* cubic Al2Pb (Fm-3m): r²SCAN+D3(BJ) calculated band gap 0.00 eV
* monoclinic Cd3In2GeO8 (Cm): LDA calculated band gap 0.31 eV
* monoclinic HfRu2IrO8 (C2/m), under uniaxial strain of -1.2% in the [100] direction: LDA calculated band gap 0.00 eV
* tetragonal Ba3HfTi2O9 (P4/mmm): PBE calculated band gap 1.83 eV
* BiTaF8 (Cmmm): PBE calculated band gap 3.11 eV
* monoclinic Ge4SSe3 (Pm), pressure: 4 GPa: HSE06 calculated band gap 0.84 eV; vs lab value: GeS0.25Se0.75 (alloy, Pnma): band gap = 1.27 eV (nanostructure, diffuse reflectance)
* rock-salt CsCl (Fm-3m): PBE calculated band gap 4.86 eV; vs lab value: CsCl (Pm-3m): band gap = 8.2 eV
* monoclinic TiNi3Si3Ge (Pm), using the TiPt3Si3Ge cell parameters: vdW-DF-cx calculated band gap 0.00 eV
* CrOBr, sheet, +3% biaxial strain in its plane: optB86b-vdW calculated band gap 0.58 eV
* trigonal ZrMoN2 (P-3m1), under uniaxial strain of -1% in the [0001] direction: PBEsol calculated band gap 0.00 eV
* trigonal SrGeTeS6 (P312): r2SCAN calculated band gap 0.42 eV
* cubic Ti3AlN (Pm-3m), pressure: 1.5 GPa: LDA calculated band gap 0.00 eV